compound; symmetry; observed; method; remark; result
PrOI; P4/nmm; -; DFT-HSE06; 4f levels left out; calculated minimum direct band gap 4.79 eV
TlNbO3; R-3; -; DFT-HSE06; -; calculated minimum direct band gap 3.86 eV
Au3Cs4H2N; Amm2; -; DFT-HSE06; -; calculated minimum direct band gap 1.94 eV
Ra2AcAsO6; Fm-3m; -; r²SCANh; -; "calculated minimum direct band gap 5.17 eV; density 8.92 g/cm^3; signed distance to the hull of all other phases (positive above) 107 meV atom⁻¹"
RbBaSb; F-43m; -; DFT-HSE06; -; calculated minimum direct band gap 1.85 eV
O4PrTa; P2/c; -; DFT-HSE06; 4f levels left out; calculated minimum direct band gap 6.05 eV
ordered Cs0.5K0.5CaF3; R32; -; r²SCAN0; -; "calculated minimum direct band gap 10.12 eV; density 3.47 g/cm^3"
CrF3; R-3c; -; DFT-r2SCAN; -; calculated minimum direct band gap 3.01 eV
IPS; P21/c; -; DFT-HSE06; -; calculated minimum direct band gap 2.67 eV
α-NaO3V; C2/c; band gap 3.1 eV (powder, 295 K, diffuse reflectance); DFT-HSE06; -; calculated minimum direct band gap 4.88 eV
AgB2CuS4; I-4; -; HSEsol; -; "calculated minimum direct band gap 2.93 eV; density 4.51 g/cm^3"
KLiNi2O4; P21/c; -; r²SCAN+U; -; calculated minimum direct band gap 0.88 eV
ZnInGaS4; P3m1; -; DFT-HSE06; -; calculated minimum direct band gap 0.15 eV
Cl2CsI; R-3m; density 3.86 g/cm³; HSEsol; -; "calculated minimum direct band gap 3.73 eV; calculated Eg^SOC 3.28 eV; density 3.98 g/cm^3; signed distance to the hull of all other phases (positive above) -41 meV atom⁻¹"
SrLaTiMoO6; Pc; -; DFT-HSE06; -; "calculated minimum direct band gap 2.07 eV; density 6.22 g/cm^3"
AcNaS2; R-3m; -; HSEsol; -; "calculated minimum direct band gap 3.92 eV; density 4.88 g/cm^3; signed distance to the hull of all other phases (positive above) 6 meV atom⁻¹"
SrF2; P4/nmm; -; DFT-r2SCAN; -; calculated minimum direct band gap 7.47 eV
F6LuSc; Fm-3m; -; r²SCAN0; -; "calculated minimum direct band gap 10.77 eV; density 3.92 g/cm^3; signed distance to the hull of all other phases (positive above) 37 meV atom⁻¹"
BaFe2O5Sr; C2; -; DFT-HSE06; -; calculated minimum direct band gap 4.31 eV
CaBe(OH)4; I41/a; -; r²SCAN+rVV10; -; calculated minimum direct band gap 5.98 eV
AuF3Lu2O2; R-3m; -; DFT-HSE06; -; calculated minimum direct band gap 4.07 eV
chalcopyrite AgAlSe2; I-42d; band gap 2.55 eV, density 5.07 g/cm³ (chalcopyrite, X-ray); HSEsol; -; "calculated minimum direct band gap 2.24 eV; density 5.07 g/cm^3; signed distance to the hull of all other phases (positive above) -64 meV atom⁻¹"
Ca2BiO2(AsO4); Cmc21; -; DFT-HSE06; -; calculated minimum direct band gap 4.58 eV
At4BeIn2; Fddd; -; DFT-HSE06; -; calculated minimum direct band gap 2.47 eV
B2O3; Cmcm; -; DFT-HSE06; -; calculated minimum direct band gap 7.62 eV
CdS4SiSr; Ama2; -; DFT-HSE06; -; calculated minimum direct band gap 3.94 eV
Al2MnTe4; I-42m; -; r²SCAN+rVV10; -; calculated minimum direct band gap 1.72 eV
FHoSe; P4/nmm; -; DFT-HSE06; 4f levels left out; calculated minimum direct band gap 1.78 eV
Mn2GeTe3; Pmn21; -; DFT-HSE06; -; calculated minimum direct band gap 1.21 eV
KBaSb; F-43m; -; DFT-HSE06; -; calculated minimum direct band gap 1.95 eV
NaSe2Ta; P63/mmc; -; DFT-HSE06; -; calculated minimum direct band gap 1.66 eV
Ti3Pt4Sb4; P-43m; -; DFT-HSE06; -; calculated minimum direct band gap 1.34 eV